Calculated properties

Within WC, a freestanding sheet of ordered InTe0.5S0.5 (remark: doubtful) is found to have a VBM depth below vacuum of 5.46 eV.
A freestanding sheet of Hf3SeS5 was studied in PET-MAD-S 1.6 (machine-learned potential) (remark: doubtful: the cell and its end members may not have kept one structure), where its enthalpy of mixing from the two-dimensional end members HfSe2 and HfS2 of the same structure type equals 1.633 meV/atom.
Tungsten at the molybdenum position in VMoS4 (space group P-6m2) (1 in 4) was studied in PBE+D3(BJ), where its substitutional energy equals 0.16 eV.
Within r2SCAN, a neutral missing tungsten atom (8-fold site) in W3Nb2 (space group Fmmm) (35-atom cell) is found to have a DOS near E_F (about ±0.4 eV) of 0.615 states/eV per atom.
A sheet of AlB3P4 was studied in PBEsol, where its in-plane ⟨Y_2D⟩ equals 99.71 N/m.
A freestanding sheet of α-gallium germanium telluride (1 layer) was studied in r2SCAN+D3(BJ) (remark: doubtful: it includes the strain energy of another functional's geometry), where its formation enthalpy equals -0.24 eV/atom.
LuLa3N4 (space group Pm-3m) was studied in LDA, where its B_0 equals 151 GPa.
Within r2SCAN, WNiPbSrO6 (space group F-43m) (remark: doubtful: the cell and its end members may not have kept one structure) is found to have a ΔE_mix vs. Fm-3m Pb2NiWO6 and Fm-3m Sr2NiWO6 of -0.725 meV/atom.
Within PBE, AlNbTiC (space group P-6m2) is found to have a c33 of 278.4 GPa, a c44 of 125.5 GPa, a ν_VRH of 0.210, a v_L (polycrystal) of 7.749 km s⁻¹, a speed of sound (shear waves, polycrystal) of 4.692 km s⁻¹ and a θ_D from elastic constants of 637.0 K.
A (010) slab of ottemannite tin sesquisulfide (5.7 Å film) was studied in HSE06@PBE, where its theoretical minimum direct band gap equals 2.435 eV.
Within PBE, HfTi2Ta3N6 (space group Pmm2) is found to have a volumetric mass density of 11.78 g/cc, a mean nearest-neighbour distance of 2.174 angstrom, a unit-cell edge length a of 3.103 angstrom, a lattice constant b of 4.378 angstrom, a c-axis length of 9.351 angstrom and an average bond length from Ta to its 6 closest atoms of 2.206 angstrom.
Experimentally, MgSnO3 (R-3) has a = 5.234 Å (rhombohedral). Within PBEsol, ilmenite-type magnesium metastannate is found to have a unit-cell edge length a of 5.284 angstrom, a c-axis length of 14.10 angstrom, a volumetric mass density of 5.581 g/cc, a mean nearest-neighbour distance of 2.046 angstrom and a closest atom–atom distance of 2.042 angstrom.
Nitrogen at the carbon position (site 5 of 5) in Sn6C5Ge (space group P3m1) (1 in 15) was studied in r2SCAN, where its DOS near E_F (about ±0.4 eV) equals 0.213 states/eV per atom.
A (110) slab of B2 LaMg (space group Pm-3m) (16.8 Å film) was studied in PBE, where its electron work function equals 3.19 eV.
Within r2SCAN, NbWS3Se (space group P3m1) (remark: doubtful: it includes the strain energy of another functional's geometry) is found to have a formation enthalpy of -0.98 eV/atom.
Within TPSS, Na4Bi3SbSe8 (space group R-3m) (remark: doubtful: it includes the strain energy of another functional's geometry) is found to have a ΔE_mix vs. Fd-3m NaBiSe2 and Fd-3m NaSbSe2 of 0.791 meV/atom.
Within PBEsol, a (110) slab of L21 Fe2MnSi (7.8 Å film) (remark: doubtful) is found to have a net magnetic moment μ of 0.38 μB per atom.
Aluminum at the zinc position in ZnGeN2 (zinc germanium nitride) (space group R3m) (1 in 7) was studied in PBE, where its substitutional energy equals -2.60 eV.
A neutral N interstitial in ScInN2 (space group P3m1) (36-atom cell, from the pure elements) was studied in MACE-MPA-0+D3(BJ) (machine-learned potential), where its defect formation energy equals 1.67 eV.
Copper at the zinc position in ZnO (zinc oxide) (space group P4_2/mnm) (25% Cu) was studied in PBEsol, where its unit-cell edge length a equals 5.565 angstrom, its c-axis length equals 3.169 angstrom, its average nearest-neighbor distance at the 4-coordinate dopant site equals 1.980 angstrom and its ΔV/V (per-atom volumes) equals -0.608 %.
Experimentally, MnSeO4 (Pnma) has a volume of 13.39 Å³/atom (diffraction). Within PBE, MnSeO4 (space group Cmcm) is found to have an atomic volume of 13.8 A^3/atom.
Boron at the carbon position (next to 6 Ta) in HfTa4C5 (tetratantalum hafnium pentacarbide) (space group C2/m) (1 in 15) was studied in PBEsol, where its DOS near E_F (about ±0.4 eV) equals 0.281 states/eV per atom.
The (100) surface of FeCoB2 (space group Pmn21) (9.0 Å film) was studied in PBE, where its electron work function equals 5.00 eV.
Boron at the carbon position in Ti2CN (space group I4_1/amd) (12.5% B) was studied in PBE, where its DOS near E_F (about ±0.4 eV) equals 0.300 states/eV per atom.
Within PET-OMat-S (machine-learned potential), scandium at the hafnium position in NbTaHfC3 (space group P-3m1) (1 in 6) is found to have a substitutional energy of 0.67 eV.
Cu substituting for Zn (site 2 of 2) in MgCd3Zn2O6 (space group P3m1) (25% Cu) was studied in LDA+U (remark: doubtful: the moment doesn't fit the electron count, so bands are partly filled on this k-mesh), where its net magnetic moment of the simulation cell (spin only) equals 1.124 Bohr magnetons and its largest single-site spin moment (m_max) equals 0.741 Bohr magnetons.
A (0001) slab of Co2Mn (space group P-3m1) (17.8 Å film) was studied in PBEsol (remark: doubtful), where its electron work function equals 5.00 eV.
A (11-20) slab of InTlLi5 (space group R3m) (6.8 Å film) was studied in r2SCAN (remark: doubtful: it includes the strain energy of another functional's geometry), where its surface energy σ equals 0.74 J m-2.
Within r2SCAN, a (001) slab of Pd3Ti2 (space group Cmcm) (6.9 Å film) is found to have a DOS near E_F (about ±0.2 eV) of 0.931 states/eV per atom.
The (110) surface of LuReNiAl (space group F-43m) (6.7 Å film) was studied in MACE-MPA-0 (machine-learned potential), where its surface energy σ equals 1.52 J m-2.
The (101) surface of LiMgN (space group P42/mmc) (8.6 Å film) was studied in PET-OMat-S+D3(BJ) (machine-learned potential), where its surface energy σ equals 1.16 J m-2.
Within PBEsol+D3, Ga substituting for Zn (site 2 of 4) in Zn3S2Se (space group R3) (1 in 12) (remark: doubtful) is found to have a net magnetic moment of the simulation cell (spin only) of 0.331 Bohr magnetons and a largest single-site spin moment (m_max) of 0.096 Bohr magnetons.